- LuMoO4Cl (P-1), +1% biaxial strain parallel to (001): PBEsol (remark: without LO-TO splitting) ω_max(Γ) 946 1/cm
- In2PAs (P3m1), on the lattice of In2PSb: PBEsol lowest Γ-point phonon frequency excluding acoustic modes (imaginary reported as negative) 39.80 1/cm
- Zn2C (P-3m1): HSE06 computed band-gap energy 0.0 eV
- Sn2Pb9Si (P3m1): PET-MAD-S 1.6 (machine-learned potential) Hill shear modulus 13.02 GPa, modulus of elasticity (Hill average) 34.77 GPa, elastic stiffness constant C11 55.36 GPa, elastic stiffness constant C12 26.69 GPa, elastic stiffness constant C13 23.51 GPa, elastic stiffness constant C33 58.97 GPa
- LiNbOsSi (F-43m): MS2 (remark: doubtful: the gap is so narrow that the bands may be inverted) hole effective mass (harmonic mean over directions) 0.483 mₑ
- Sr2CuGe (Amm2): HSE06 electronic density of states near the Fermi level (within about 0.2 eV) 0.496 states/eV per atom, average electron speed at the Fermi level 4.115 10⁵ m/s
- Hg7S2Se3Te2 (R3m): PET-OMAD-S (machine-learned potential) Hill shear modulus 12.39 GPa, modulus of elasticity (Hill average) 34.20 GPa, elastic stiffness constant C11 67.60 GPa, elastic stiffness constant C12 37.58 GPa, elastic stiffness constant C13 35.22 GPa, elastic stiffness constant C33 77.73 GPa
- KNaTl2O2 (Cm): MACE-MPA-0 (machine-learned potential) average volume per atom 23 Å^3/atom
- Pd2CuSn2 (C2/m): PBEsol average volume per atom 18 Å^3/atom
- Hg2SeS (P1): r²SCAN (remark: doubtful: it includes the strain energy of another functional's geometry) E_form -0.2 eV/atom
- Sc3LiAl2 (P4/mmm): HSE06 Hill shear modulus 41.07 GPa, modulus of elasticity (Hill average) 99.19 GPa, elastic stiffness constant C11 90.65 GPa, elastic stiffness constant C12 41.00 GPa, elastic stiffness constant C13 44.93 GPa, elastic stiffness constant C33 69.06 GPa
- anti-ReO3 Cu3N, +3% uniaxial strain parallel to [111]: HSE06 computed band-gap energy 0.9 eV; vs measured: unstrained Cu3N (Pm-3m): band gap = 1.75 eV
- Sr2AuO2F (R-3m): WC (remark: doubtful: it includes the strain energy of another functional's geometry) E_form -2.5 eV/atom
- CV2 (P-3m1), -1.2% uniaxial strain parallel to [11-20]: HSE06 average volume per atom 10 Å^3/atom; vs measured: unstrained CV2 (Pbcn): volume = 10.99 Å³/atom (diffraction)
- Al4As3Sb (P-4m2): r2SCAN0 computed band-gap energy 2.5 eV
- Ac2Lu2Te5S (Cm), -2.4% biaxial strain parallel to (010): HSE06 computed direct band gap 1.275 eV, strain-induced change in total energy 12.23 meV atom⁻¹, mean biaxial stress (tension positive) -2.545 GPa
- PdCoO2 delafossite, at a pressure of 2.5 GPa: r2SCAN+rVV10 average volume per atom 10 Å^3/atom
- CsNaMg2As2 (P4mm): LDA computed direct band gap 0.854 eV
- Sc8Zr2ZnIn (I4/mmm): MACE-MPA-0 (machine-learned potential) elastic stiffness constant C44 49.91 GPa, isotropic Poisson ratio (VRH) 0.248, polycrystalline longitudinal sound velocity 4.797 km/s, S-wave velocity of the polycrystalline material 2.778 km/s, elastic Debye temperature θD 321.1 K
- V4Ta (R-3m): PET-MAD-S 1.6 (machine-learned potential) lowest Γ-point phonon frequency excluding acoustic modes (imaginary reported as negative) 157.6 1/cm
- TaMnCoAl (F-43m), at a pressure of 4.5 GPa: evGW0@r2SCAN computed direct band gap 0.398 eV
- SrAlGaGe2O8 (P3): LC-ωPBE (remark: doubtful: it includes the strain energy of another functional's geometry) E_mix (ref. SrAl2Ge2O8 and SrGa2Ge2O8, both P-3) 1.273 meV atom⁻¹
- V5Al (Cmmm), at a pressure of 20 GPa: WC computed band-gap energy 0.0 eV
- CsInS2 (I4/mcm): PBEsol lowest Γ-point phonon frequency excluding acoustic modes (imaginary reported as negative) 47.45 1/cm, average electronic part of the relative permittivity 4.856, long-wavelength refractive index n∞ averaged over polarisation directions 2.204, birefringence (ne − no) 0.285